First-principles data

When Nb$_3$TiCN$_3$ (space group P4mm) is calculated with PBEsol, the electronic density of states near the Fermi level (within about 0.2 eV) is 0.437 states/eV per atom, the arithmetic mean of the Voigt and Reuss shear moduli is 178.4 GPa, the VRH Young's modulus is 451.5 GPa, the elastic stiffness coefficient c$_{11}$ is 558.1 GPa, the elastic stiffness coefficient c$_{12}$ is 282.1 GPa and the elastic stiffness coefficient c$_{13}$ is 126.7 GPa.
We ran LDA on Sc$_2$AuIn (space group P4/mmm) and found that its electronic density of states near the Fermi level (within about 0.2 eV) is 0.778 states/eV per atom, its arithmetic mean of the Voigt and Reuss shear moduli is 39.40 GPa, its VRH Young's modulus is 104.7 GPa, its elastic stiffness coefficient c$_{11}$ is 142.9 GPa, its elastic stiffness coefficient c$_{12}$ is 74.54 GPa and its elastic stiffness coefficient c$_{13}$ is 92.30 GPa.
We ran HSE03 on CuPt$_2$Zn (space group I-4m2) and found that its electronic density of states near the Fermi level (within about 0.2 eV) is 0.449 states/eV per atom and its mean carrier speed at the Fermi energy is 6.008 10⁵ m/s.
When TaVMoCu (space group F-43m) is calculated with PBEsol+SOC, the electronic density of states near the Fermi level (within about 0.2 eV) is 1.111 states/eV per atom, the largest local spin magnetic moment μ$_{spin}$ is 0.395 Bohr magnetons and the magnitude of the largest atomic orbital magnetic moment is 0.031 Bohr magnetons.
We ran r2SCAN on TaTiAu$_8$ (space group Cmmm) and found that its electronic density of states near the Fermi level (within about 0.2 eV) is 0.493 states/eV per atom.
When Ba$_4$C$_3$F (space group Pm-3m) is calculated with PBEsol, the electronic density of states near the Fermi level (within about 0.2 eV) is 1.385 states/eV per atom.
We ran r2SCAN on WMo2 (space group P-1) (+1.5% biaxial strain in the (010) plane) and found that its electronic density of states near the Fermi level (within about 0.2 eV) is 0.521 states/eV per atom, its strain-induced change in total energy is 10.46 meV per atom and its mean in-plane stress σ$_∥$ (positive = tensile) is 7.035 GPa.
When Co2B (space group I4/mcm) is calculated with AM05+SOC, the electronic density of states near the Fermi level (within about 0.2 eV) is 1.072 states/eV per atom, the largest local spin magnetic moment μ$_{spin}$ is 0.983 Bohr magnetons and the magnitude of the largest atomic orbital magnetic moment is 0.036 Bohr magnetons. Experimentally, it has an ordered moment of 0.76 μB (tetragonal I4/mcm, for Co, magnetization).
When Nb$_2$CuCS$_2$ (space group P3m1) ((11-20) biaxial strain, ε = -0.5%) is calculated with r2SCAN, the electronic density of states near the Fermi level (within about 0.2 eV) is 0.244 states/eV per atom, the strain-induced change in total energy is 0.751 meV per atom and the mean in-plane stress σ$_∥$ (positive = tensile) is -1.645 GPa.
When YPtNi (space group Imma) is calculated with LDA (VWN) (remark: doubtful: the average over energy may be far from the value at the Fermi level itself, and can even change the other way), the electronic density of states near the Fermi level (within about 0.2 eV) is 0.554 states/eV per atom.
We ran LDA on Hf3Zr (space group Pmm2) (on the lattice of Sc3Zr) and found that its electronic density of states near the Fermi level (within about 0.2 eV) is 0.954 states/eV per atom and its mean carrier speed at the Fermi energy is 3.133 10⁵ m/s.
When EuGe2-type calcium disilicide is calculated with PBEsol, the electronic density of states near the Fermi level (within about 0.2 eV) is 0.199 states/eV per atom, the mean carrier speed at the Fermi energy is 6.494 10⁵ m/s, the arithmetic mean of the Voigt and Reuss shear moduli is 33.59 GPa, the VRH Young's modulus is 85.55 GPa, the elastic stiffness coefficient c$_{11}$ is 141.1 GPa and the elastic stiffness coefficient c$_{12}$ is 59.39 GPa.